DFT-PBE run on ordered PbSe0.25Te0.75 (R3m) finished: CBM effective mass = 0.34 m0
DFT-PBEsol run on NTi, on the lattice of ZrN finished: electronic density of states near the Fermi level (within about 0.2 eV) = 0.567 states/eV per atom, average vF = 5.634 10⁵ m/s
PW91 run on SSn, sheet finished: E_vac − E_VBM = 4.81 eV
DFT-r2SCAN run on LuN5Sc4 (I4/m) finished: wavenumber of the lowest-lying optical phonon at the Brillouin zone centre (negative if imaginary) = 187.4 cm^-1
DFT-PBEsol run on SSeW, sheet, +0.8% biaxial strain in its plane (remark: doubtful) finished: E_vac − E_VBM = 5.30 eV
DFT-PBEsol run on ordered In0.5Ga0.5N (P3m1), -0.5% uniaxial strain along [11-20] finished: volume = 13.4 Å3/atom
DFT (LDA) run on Sn3MoS8 (P-6m2) (remark: doubtful: it includes the strain energy of another functional's geometry) finished: formation energy from the elements = -0.42 eV/atom
WC run on AgLi (P3m1), +3% uniaxial strain along [11-20] finished: volume = 16.9 Å3/atom [lab value: unstrained AgLi (Pm-3m): volume = 15.90 Å³/atom (diffraction)]
PET-OMAD-S (machine-learned potential) run on GaIn2N3 (Imm2) finished: volume = 14.0 Å3/atom
TPSS run on CGe2Si2Ta (P3m1) finished: electronic density of states near the Fermi level (within about 0.4 eV) = 0.379 states/eV per atom
DFT-PBEsol run on NiSb (Fm-3m) finished: volume = 17.7 Å3/atom [lab value: NiSb (P63/mmc): volume = 17.28 Å³/atom (diffraction)]
DFT-PBEsol run on ZrHfO4 (I-4m2) (remark: doubtful) finished: mh* (harmonic average over directions) = 1.124 m0
DFT-r2SCAN run on Ta3CrSe8, sheet finished: electronic density of states near the Fermi level (within about 0.2 eV) = 0.311 states/eV per atom, near-EF spin polarization = -35.55 %
PET-OMat-S (machine-learned potential) run on Cd3MgS3Se (R3m) finished: volume = 26.3 Å3/atom
DFT-PBEsol run on ordered Sn0.25Si0.75O2 (Cmmm), +2.4% uniaxial strain along [100], other dimensions held (remark: without LO-TO splitting) finished: highest optical phonon frequency at Γ = 889 cm^-1
GFN1-xTB (tight binding) run on ordered Si0.5Sn0.5 (R-3m) finished: volume = 27.3 Å3/atom
DFT-r2SCAN run on D03 Fe3Ga (Fm-3m) finished: magnetization M = 1.91 μB/atom
DFT-PBEsol run on InN3Sc2 (P-3m1) finished: CBM effective mass = 0.51 m0
PBEsol+U run on FeAlF5 (Immm) finished: largest local spin magnetic moment μ_spin = 3.804 μB
DFT (LDA) run on PbSrTi2O6 (Fm-3m) finished: formation energy from the elements = -3.14 eV/atom
GW (G0W0@PBE) run on HfS4Sn (P-3m1) finished: calculated min. direct gap = 2.510 eV
PET-OMAD-S (machine-learned potential) run on O3Os (Pm-3m) finished: Hill shear modulus = 130.9 GPa, Hill-averaged Young's modulus = 329.7 GPa, C11 = 605.5 GPa, C12 = 39.88 GPa, C44 = 73.58 GPa, Poisson's ratio (Hill) = 0.260
DFT-PBE run on ZrNbN2 (Imma), +0.5% uniaxial strain along [100] finished: electronic density of states near the Fermi level (within about 0.4 eV) = 0.392 states/eV per atom
DFT-r2SCAN run on RuW (P4/mmm) finished: volume = 14.7 Å3/atom
DFT-r2SCAN run on InN finished: K0 = 139 GPa [lab value: bulk modulus = 139 GPa (wurtzite, from measured elastic constants)]
GFN1-xTB (tight binding) run on PtS2Se2Zr (P2/m) (remark: doubtful: it relaxed to a cell whose proportions differ from the given one's by over 8%) finished: volume = 20.6 Å3/atom
DFT-PBE run on C2SiTa (R3m) finished: electronic density of states near the Fermi level (within about 0.2 eV) = 0.380 states/eV per atom, average vF = 3.755 10⁵ m/s
DFT-PBEsol run on 3C-CSi, +1.2% uniaxial strain along [110] finished: strain energy Es = 2.042 meV atom⁻¹, applied uniaxial stress (σ > 0 for tension) = 5.270 GPa
DFT-PBE run on Ba2NbO6Y (P4/mmm) (remark: doubtful: the gap is so narrow that the bands may be inverted) finished: mh* (harmonic average over directions) = 0.735 m0
DFT-r2SCAN run on LuYTa2O8 (C2) finished: mh* (harmonic average over directions) = 1.837 m0, Hill shear modulus = 78.50 GPa, Hill-averaged Young's modulus = 203.9 GPa, Poisson's ratio (Hill) = 0.299, longitudinal wave velocity of the polycrystalline aggregate = 5.622 km/s
DFT-PBE run on ordered Ga0.75Al0.25As (Amm2), at 8 GPa (remark: without LO-TO splitting) finished: highest optical phonon frequency at Γ = 394 cm^-1
DFT-r2SCAN run on rock-salt SnTe (Fm-3m) finished: lattice parameter a = 6.376 Å, density = 6.313 g/cm^3, mean nearest-neighbour distance = 3.188 Å, minimum first-shell coordination distance d_min of Sn = 3.188 Å, distance from tin to the furthest atom in its first coordination sphere = 3.188 Å [lab value: a = 6.303 Å (rock salt, 300 K), density = 6.45 g/cm³ (298 K)]